Task: estimate the r²SCAN+rVV10 result for LaCoIrGe$_{2}$ [I-4m2].
Answer: V/N 17.7 Å³/atom

Task: estimate the r²SCAN result for Sc$_{3}$AgAu$_{2}$Al$_{3}$ [P31c].
Answer: V/N 18.4 Å³/atom

Task: estimate the SevenNet-l3i5+D3(BJ) (machine-learned potential) result for USbAsO6 [Cm].
Answer: V/N 14.1 Å³/atom

Q: What does MACE-MPA-0 (machine-learned potential) give for IrRhCoNi [R3m]?
A: The V/N is 12.9 Å³/atom.

Q: What does HISS give for Ca2SiGeO6 [Fm-3m]?
A: The V/N is 9.6 Å³/atom.

Task: estimate the r²SCAN+SOC result for Ba$_{2}$Pt$_{2}$Al$_{3}$ [C2/m].
Answer: V/N 24.0 Å³/atom

Task: estimate the PET-OMAD-S (machine-learned potential) result for Au4Ag7Sb [C2/m].
Answer: V/N 17.4 Å³/atom

Task: estimate the r²SCAN result for Pt8Ag [I4/mmm].
Answer: V/N 15.6 Å³/atom

Q: What does HSE give for InAl$_{2}$B [C2/m]?
A: The V/N is 17.7 Å³/atom.

Task: estimate the GGA-PBEsol result for CSi$_{7}$ [C2/m].
Answer: V/N 18.5 Å³/atom

Task: estimate the GGA-PBEsol result for CaZnAsH [Cmc2$_{1}$].
Answer: V/N 17.4 Å³/atom

Q: What does SG4 give for Ba$_{3}$Sr$_{3}$Ir$_{3}$AlGa$_{2}$ [Cm]?
A: The V/N is 33.7 Å³/atom.

Q: What does GGA-PBEsol give for HfNbCrN3 [C2/m] (remark: not the ground state)?
A: The V/N is 10.3 Å³/atom.

Task: estimate the HISS result for HfSb$_{3}$ [Cmcm].
Answer: V/N 24.2 Å³/atom

Task: estimate the GGA-PBEsol result for RbGaSbH [P3m1].
Answer: V/N 25.6 Å³/atom

Q: What does SevenNet-0+D3(BJ) (machine-learned potential) give for bismuth bromide [P2$_{1}$/c]?
A: The V/N is 34.7 Å³/atom.
Experiment gives BiBr3 (C2/m) a volume of 36.37 Å³/atom (diffraction).